DFT results

compound, space group, system, method, remark, result, observed
As2BaCuSr, Cmc21, [001]–[010] shear strain: +1.5%, PET-MAD-S 1.6 (machine-learned potential), doubtful: it relaxed to a cell whose proportions differ from the given one's by over 8%; without LO-TO splitting, highest optical phonon frequency at Γ 215 1/cm, -
xenotime yttrium orthophosphate, I41/amd, -, PET-OMAD-S (machine-learned potential), -, average κ_L at 300 K 15.27 W/m-K; lattice thermal conductivity perpendicular to the c axis at 300 K 12.19 W/m-K; κ_ph ∥ c at 300 K 21.43 W/m-K; lattice thermal conductivity (κ_xx + κ_yy + κ_zz)/3 at 300 K with one isotope per element 15.29 W/m-K, "thermal conductivity 12.02 W/(m K) (polycrystal, 98% dense, 293 K, from thermal diffusivity and specific heat)"
MgPb2Se4Sn, P2/m, -, BLYP, -, hole conductivity effective mass (directional harmonic mean) 0.106 m_e, -
CsO8S2Sc, P-3m1, -, EV93, -, mean electronic dielectric constant ε_∞ 2.543; directionally averaged long-wavelength refractive index 1.595; signed birefringence (n_ε − n_ω) -0.047, "CsO8S2Sc (trigonal, anhydrous alum type, P321): refractive index 1.558 (single crystal, at 589 nm, in the basal plane)"
Ca3Zn, Pm-3m, -, r2SCAN, -, volume 32.4 Å³ per atom, -
Cl2Cs2F3Zn, Cmmm, -, r2SCAN, -, formation enthalpy -2.20 eV atom⁻¹, -
Ag5CaSi, P4/mmm, with the lattice vectors of CaPd5Si, r2SCAN, -, bulk resistivity at room temperature 10.0 μΩ cm, -
ordered Si0.5Ge0.5, P63mc, +1% (10-10) biaxial strain, GFN1-xTB (tight binding), -, E(ε) − E(0) 2.088 meV/atom; direction-averaged in-plane stress σ_ip (positive for tension) 1.433 GPa, -
Cd3S3TeZn, R3m, -, HSE06, -, volume 26.2 Å³ per atom, -
BeZn3S4, R3m, +2.4% uniaxial strain along [1-100], PET-OMat-S (machine-learned potential), -, "E(ε) − E(0) 3.191 meV/atom; σ (uniaxial, tension positive) 2.255 GPa", -
HP1-silicon disulfide, -, -, HSE06+D3, -, unit-cell parameter a 6.376 Å; b 7.896 Å; lattice parameter c 5.856 Å; density 2.138 g/cm^3; mean nearest-neighbour distance 2.123 Å; β (conventional cell) 103.6 degrees, SiS2 (Ibam): density 2020 kg/m³ (298 K)
Br4In2Se, I4/mmm, -, LAK, -, electron band mass 0.61 m_e, -
N4NbTaV2, Pmm2, -, optPBE-vdW, -, volume 10.0 Å³ per atom, -
MgLa2TlN, P4/mmm, -, PBEsol, -, volume 23.2 Å³ per atom, -
AlCu3S4, I-42m, uniaxial strain ε = +0.75% along [001], r2SCAN, -, lowest zone-center optical phonon frequency (negative if imaginary) 96.64 1/cm, -
Zr3Cu4Ga2, P-62m, -, r2SCAN, -, "ab-plane electron-phonon resistivity at 300 K 73.59 μΩ cm; ρ_c (phonon-limited, 300 K) 29.07 μΩ cm; e-ph coupling constant 0.332; 300 K electron mean free path 5.471 nm", -
LaGeTaO6, P-31c, -, PBEsol, doubtful, hole conductivity effective mass (directional harmonic mean) 3.433 m_e, -
CrNi5, F-43m, -, HSE06, not the ground state, total magnetic moment per atom 1.32 μB per atom, -
ordered SnSe1.5Te0.5, P-6m2, -, rMS-RPBEl, doubtful, density of states within about 0.4 eV of the Fermi energy 0.430 states/eV per atom, -
Al5As4Sb, I-4m2, -, PBEsol, doubtful, mean electronic dielectric constant ε_∞ 10.20; directionally averaged long-wavelength refractive index 3.194, -
cesium hexafluorohafnate, P-3m1, with the lattice vectors of Fr2HfF6, r2SCAN, without LO-TO splitting, highest optical phonon frequency at Γ 573 1/cm, -
Al3PAsSb, P3m1, -, PBEsol, -, lowest zone-center optical phonon frequency (negative if imaginary) 37.15 1/cm, -
Hf3S3Se2Te, P3m1, +2.25% (0001) biaxial strain, HISS, -, calculated minimum direct band gap 1.039 eV, -
lithium sodium sulfate, I-4, -, HSE06, -, calculated band-gap energy 7.39 eV, -